Calculated properties

Compound	Space group	System	Theory	Remark	Calculated electronic band gap [eV]	experimental value
defect chalcopyrite Ga₂ZnTe₄	-	-	PBE	-	1.1	band gap = 1.35 eV (defect chalcopyrite, 298 K, structure uncertain)
ordered Ba₀.₇₅Sr₀.₂₅ZrO₃	Pm, No. 6	-	PBEsol0	-	5.5	-
PbCl2-type ThS₂	Pnma, No. 62	(001) surface, 4.3 Å film	PBE0	-	4.8	-
CdZnSSe	P3m1	(11-20) surface, 6.2 Å film	PBE0@PBE	-	3.7	Cd0.5Zn0.5S0.5Se0.5 (wurtzite, P63mc): band gap = 2.45 eV (film, 300 K, optical transmission)
Co₈MoTi₃	P-4m2, No. 115	-	PBEsol	-	0.0	-
ordered SrHf₀.₅Zr₀.₅O₃	P2₁/c, No. 14	(001) surface, 11.7 Å film	r2SCAN+rVV10	-	4.1	-
NiFeSe₂	P-3m1, No. 164	(11-20) surface, 5.4 Å film	r2SCAN	doubtful	0.0	-
HfGe2	Cmcm	(001) surface, 7.4 Å film	r2SCAN	-	0.0	bulk HfGe2 (Cmcm): band gap = 0 eV (a metal, no gap)
Zn₂AsI	P3m1, No. 156	(11-20) surface, 4.2 Å film	HSE06@PBE	-	3.5	-
ordered W₀.₄Mo₀.₆	Fmmm, No. 69	(010) surface, 4.4 Å film	PBEsol	-	0.0	-
Sb₂S₃	-	nanosheet	PBE+D3(BJ)	-	1.2	-
B1 RbCl	-	(001) surface, 13.1 Å film	LDA	-	4.6	bulk RbCl (Fm-3m): band gap = 8.3 eV
Al	-	(001) surface, 10.1 Å film	r2SCAN	-	0.0	bulk Al (Fm-3m): band gap = 0 eV (a metal, no gap)
AlAs	-	-	HSE06	-	2.3	band gap = 2.2 eV (0 K)
PtIrSi₂	Pmc2₁, No. 26	(010) surface, 6.0 Å film	LDA	-	0.0	-
CaZn3O4	Amm2	-	HSE06@PBE	-	2.9	-
ordered CuIn₀.₅Al₁.₅	Fmm2, No. 42	(110) surface, 8.6 Å film	WC	-	0.0	-
MnCrB₈	C2/m, No. 12	(100) surface, 8.1 Å film	r2SCAN+rVV10	-	0.0	-
ordered GeS₀.₅Se₀.₅	P2₁/m, No. 11	nanosheet, 1 layer	HSE06@PBE	-	1.7	bulk GeS0.5Se0.5 (alloy, Pnma): band gap = 1.38 eV (polarised absorption and photoreflectance)
CrAuO₂	R-3m, No. 166	-	vdW-DF-C09	-	0.3	-
SnNbS₂Se₂	Pm, No. 6	-	rev-vdW-DF2	-	0.0	-
IrRu₂	C2/m, No. 12	-	PBE	-	0.0	-
GeSb₂Te₄	R3m, No. 160	-	rev-vdW-DF2	-	0.2	-
ilmenite-type SnZnO₃	-	(0001) surface, 9.5 Å film	LDA	-	1.9	bulk SnZnO3 (R-3): optical gap = 3.7 eV (at an unstated temperature, by optical absorption)